ScHfAl [P4/nmm] / PBEsol / density of states within about 0.2 eV of the Fermi energy: 0.891 states/eV per atom / G<sub>Hill</sub>: 22.96 GPa / Young's modulus (Voigt–Reuss–Hill average): 62.72 GPa / elastic constant C<sub>11</sub>: 100.4 GPa / elastic constant C<sub>12</sub>: 77.13 GPa / elastic constant C<sub>13</sub>: 46.92 GPa
Ti<sub>2</sub>Co [I4/mcm] / MACE-MPA-0 (machine-learned potential) (remark: without LO-TO splitting) / highest optical phonon frequency at Γ: 243 cm^-1
BaCu<sub>2</sub> [P6/mmm] / HSE06 / elastic constant C<sub>13</sub>: 23.68 GPa / elastic constant C<sub>33</sub>: 47.24 GPa / elastic constant C<sub>44</sub>: 20.34 GPa / Poisson's ratio (Hill): 0.279 / polycrystalline longitudinal sound velocity: 3.219 km/s / polycrystalline transverse sound velocity: 1.783 km/s
Cu2HgGeSSe3 [Cm] / HSE06 / enthalpy of formation: -0.4 eV per atom
Au2AgIn2Sn [P-4m2], -1.5% biaxial strain in the (001) plane / r2SCAN / min. optical phonon freq. at Γ (imag. as negative): 38.31 cm^-1
MoGe<sub>2</sub> (molybdenum digermanide) [Fddd], using the TiGe<sub>2</sub> cell parameters / vdW-DF2 / density of states within about 0.2 eV of the Fermi energy: 0.377 states/eV per atom
ordered Zn<sub>0.5</sub>Cd<sub>0.5</sub>GeP<sub>1.5</sub>As<sub>0.5</sub> [P1], using the ZnCdSi<sub>2</sub>P<sub>3</sub>As cell parameters / PBEsol / calculated direct gap E<sub>g</sub>,dir: 1.001 eV
Mg<sub>5</sub>ZnSe [P4/mmm] / r²SCAN+rVV10 / enthalpy of formation: -0.2 eV per atom
RbLiCdF<sub>6</sub> [P312] / HSE03 / volume per atom: 17 Å3/atom
NaLiTiF<sub>6</sub> [P312] / r2SCAN / unit-cell parameter a: 5.098 Å / c-axis lattice parameter: 4.549 Å / crystallographic density D<sub>x</sub>: 3.111 g/cm³ / average nearest-neighbour interatomic distance: 1.939 Å
Cd2ZnS2Se [Imm2] / HSE06 / calculated energy gap: 2.2 eV
K<sub>3</sub>Ta<sub>2</sub>BiO<sub>9</sub> [P-3m1], ε<sub>biax</sub> = +0.75% in the (0001) plane / PBEsol / calculated direct gap E<sub>g</sub>,dir: 1.675 eV
CaLa2SnO6 [R3] / PBEsol / elastic constant C<sub>13</sub>: 66.94 GPa / elastic constant C<sub>33</sub>: 105.0 GPa / elastic constant C<sub>44</sub>: 55.97 GPa / Poisson's ratio (Hill): 0.287 / polycrystalline longitudinal sound velocity: 5.364 km/s / polycrystalline transverse sound velocity: 2.933 km/s
Cu<sub>3</sub>AsS<sub>4</sub> [P-43m], uniaxially strained by +2% along [110] / HSE06 (remark: doubtful) / calculated energy gap: 0.4 eV [experimental value: unstrained Cu3AsS4 (Pmn21): band gap 1.24 eV]
SrCa5O6 [C2/m] / HSE06 / mean bond length at the Ca site for 6-fold coordination: 2.419 Å
ordered Hf<sub>2.5</sub>Ti<sub>0.5</sub>Sn [I4/mmm] / r2SCAN / volume per atom: 21 Å3/atom
ScNbO<sub>4</sub> (scandium orthoniobate) [F-43m] / vdW-DF3-opt1 / G<sub>Hill</sub>: 11.55 GPa / Young's modulus (Voigt–Reuss–Hill average): 32.99 GPa / elastic constant C<sub>11</sub>: 87.46 GPa / elastic constant C<sub>12</sub>: 71.79 GPa / elastic constant C<sub>44</sub>: 14.98 GPa
V6Mo [R-3], -3% biaxial strain in the (0001) plane / PBEsol (remark: doubtful: two programs disagree under PBEsol) / ⟨σ<sub>∥</sub>⟩ (tension positive): -4.788 GPa
InAlBP<sub>3</sub> [Cm], uniaxially strained by +2.4% along [010] / PBEsol / volume per atom: 19 Å3/atom
GeAsSe [Pnna], uniaxially strained by +0.75% along [010] / LDA / calculated direct gap E<sub>g</sub>,dir: 1.533 eV
Sc<sub>3</sub>GeTe<sub>2</sub> [P-3m1] / PET-OMAD-S (machine-learned potential) / K<sub>0</sub>: 69 GPa
double perovskite MgLa<sub>2</sub>GeO<sub>6</sub> / r2SCAN / min. optical phonon freq. at Γ (imag. as negative): 42.48 cm^-1 / average electronic part of the relative permittivity: 4.383 / isotropically averaged refractive index n(λ → ∞): 2.094
ordered ZrS<sub>0.5</sub>Te<sub>0.25</sub>Se<sub>1.25</sub> [P1] / r²SCAN+D3(BJ) (remark: doubtful) / m<sub>e</sub>*: 0.43 m_0
Si3As4 [Fd-3m] / MS1 / enthalpy of formation: 0.2 eV per atom